Simulation summary

CuMg2GeO4 (Cm, #8) (-1.5% strain applied along the [001] axis) was studied in rev-vdW-DF2, where its mean atomic volume equals 10.3 Å³/atom.
Within PBE, Hf3TiC3N (R3m, #160) (biaxial ε_∥ = +2%, (0001) plane) is found to have a unit cell dimension a of 3.292 angstrom, a c-axis lattice parameter of 31.08 angstrom, a calculated density of 10.82 g/cm³, an average nearest-neighbor distance ⟨d_NN⟩ of 2.271 angstrom, a shortest Ti nearest-neighbour distance of 2.243 angstrom and a d_max from Ti to its first coordination shell of 2.288 angstrom.
Within LDA, La2YTi3O9 (P4/mmm) (on the lattice of La2YAl3O9) is found to have an electronic density of states near the Fermi level (within about 0.4 eV) of 0.293 states/eV per atom.
Within r2SCAN+D3(BJ), Pt4SSe4Te3 (Cm, #8) is found to have a unit cell dimension a of 21.99 angstrom, a unit cell dimension b of 3.830 angstrom, a c-axis lattice parameter of 6.607 angstrom, a calculated density of 9.439 g/cm³, an average nearest-neighbor distance ⟨d_NN⟩ of 2.537 angstrom and a lattice parameter β (conventional cell) of 107.2 degrees.
zinc phosphide (Pn-3m, #224) was studied in r2SCAN, where its mean atomic volume equals 18.0 Å³/atom. As measured, Zn3P2 (P42/nmc) has a volume of 18.59 Å³/atom (diffraction).
Within LDA, moschelite (mercury(I) iodide) (I4/mmm, #139) (+0.75% strain applied along the [100] axis) (remark: doubtful) is found to have a reciprocal of the direction-averaged inverse hole effective mass of 0.357 m0.
TaWCrC (P-3m1) (+2.4% uniaxial strain along [0001]) was studied in optB88-vdW, where its mean atomic volume equals 13.3 Å³/atom.
SnTiSr2O6 (P4/mcc, #124) was studied in rSCAN (remark: doubtful: it includes the strain energy of another functional's geometry), where its E_f equals -3.00 eV atom⁻¹.
Within HSE06@PBE, Al8P3As5 (Cm) (Cm order with 46% unlike pairs) is found to have a calculated direct band gap of 2.210 eV.
Within rev-vdW-DF2, MoSnSe2Te2 (P-6m2, #187) is found to have an E_f of -0.16 eV atom⁻¹.
Within PBE+U, CaCu3Mn4O12 (Im-3) is found to have a mean atomic volume of 10.1 Å³/atom. When it is measured, the volume is 9.49 Å³/atom (diffraction).
cadmium metaphosphate (C2/c, #15) (constrained to the ZnP2O6 lattice) was studied in PBE, where its average nearest-neighbor distance ⟨d_NN⟩ equals 1.591 angstrom and its average distance from the Cd site to its 4 nearest neighbors equals 2.192 angstrom.
Within revTPSS, ordered Zr0.5Ti0.5N (P4/mmm, #123) (remark: doubtful: it includes the strain energy of another functional's geometry) is found to have an E_f of -1.77 eV atom⁻¹.
Ge3BiGaTe6 (R3m, #160) (biaxial ε_∥ = -1.2%, (0001) plane) was studied in rev-vdW-DF2, where its mean atomic volume equals 28.6 Å³/atom.
Ni2PdTiSi4 (Pm, #6) (biaxial ε_∥ = -3%, (001) plane) was studied in PET-OMat-S (machine-learned potential), where its strain energy equals 12.74 meV atom⁻¹ and its average in-plane stress (σ_xx + σ_yy)/2 (tensile > 0) equals -4.672 GPa.
Mn2CoNi (P4/mmm) was studied in MACE-MPA-0 (machine-learned potential), where its bulk modulus K equals 161 GPa.
Within LAK, ordered Zr0.5Ti0.5H (Pmmm, #47) is found to have a calculated electronic band gap of 0.00 eV.
Within LDA, SnGeSb4Te8 (R-3m, #166) (pressure: 4.5 GPa) is found to have a mean atomic volume of 28.1 Å³/atom.
Within GFN1-xTB (tight binding), Mo2WNbS8 (Cm, #8) (pressure: 3 GPa) is found to have a mean atomic volume of 16.3 Å³/atom.
cubic Rb2SiF6 (Fm-3m) was studied in r2SCAN, where its wavenumber of the lowest-lying optical phonon at the Brillouin zone centre (negative if imaginary) equals 84.35 cm-1, its orientationally averaged electronic relative permittivity ε_r,∞ equals 1.885, its directionally averaged long-wavelength refractive index equals 1.373 and its double refraction (n_e − n_o) equals 0.000. In experiments on it, the refractive index is 1.3534 (at 589 nm).
Ga2InN3 (Cm, #8) was studied in PET-MAD-S 1.6 (machine-learned potential), where its mean atomic volume equals 12.7 Å³/atom.
tetragonal strontium hafnate (I4/mcm, #140) (+1.5% strain applied along the [100] axis) was studied in PBE, where its wavenumber of the lowest-lying optical phonon at the Brillouin zone centre (negative if imaginary) equals -86.69 cm-1, its orientationally averaged electronic relative permittivity ε_r,∞ equals 4.367 and its directionally averaged long-wavelength refractive index equals 2.090.
Within RPBE, IrLaSi3 (I4mm, #107) is found to have an electronic density of states near the Fermi level (within about 0.2 eV) of 0.330 states/eV per atom.
Within r2SCAN, GaInO3 (C2/m, #12) is found to have a calculated density of 6.701 g/cm³, an average nearest-neighbor distance ⟨d_NN⟩ of 1.968 angstrom, a unit cell dimension a of 11.22 angstrom, a unit cell dimension b of 3.140 angstrom, a c-axis lattice parameter of 6.756 angstrom and a lattice parameter β (conventional cell) of 104.5 degrees.